Computed values

At the rigid-ion Morse (force field) level, wurtzite magnesium oxide (-0.8% strain applied along the [11$\bar{2}$0] axis) shows a V/N of 12.1 Å3/atom. Measurements on unstrained MgO (Fm-3m) find a volume of 9.28 Å³/atom (77 K, diffraction).

At the DFT (LDA) level, GeBiSbSe4 [R3m] shows a V/N of 23.6 Å3/atom.

According to SevenNet-l3i5+D3(BJ) (machine-learned potential), monoclinic LaScTa2O8 [P2] has a V/N of 12.9 Å3/atom.

According to DFT-PBEsol, tetragonal CoAl$_3$ [P4/mmm, No. 123] has a V/N of 13.4 Å3/atom.